Simulation summary

* Ti-Sn compound Ti<sub>3</sub>Sn [Pm-3m]: PET-MAD-S 1.6 (machine-learned potential) volume 18.0 Å³/atom
* indium aluminum phosphide (InAl<sub>4</sub>P<sub>5</sub>) [R3m], -1% uniaxial deformation along [0001]: SCAN volume 21.2 Å³/atom
* titanium vanadium oxide (TiVO<sub>3</sub>) [R3c]: PET-OMat-S (machine-learned potential) volume 10.9 Å³/atom
* silver selenide (Ag<sub>2</sub>Se) [Fm-3m], (001)-plane biaxial strain: +1.2%: GGA-PBE volume 22.3 Å³/atom; vs experimental value: unstrained Ag2Se (P212121): volume 19.86 Å³/atom (290 K, diffraction)
* Sn2PbSi [R3m], +1% uniaxial strain along [0001]: GGA-PBEsol volume 32.5 Å³/atom
* indium lithium oxide (InLiO) [C2/m]: GGA-PBE volume 18.1 Å³/atom
* Ge<sub>2</sub>SiSn [Cm], (001)-plane biaxial strain: -1%: PET-OMat-S (machine-learned potential) volume 25.3 Å³/atom
* Na6LiAgS4 [C2/m]: PET-OMat-S (machine-learned potential) volume 23.5 Å³/atom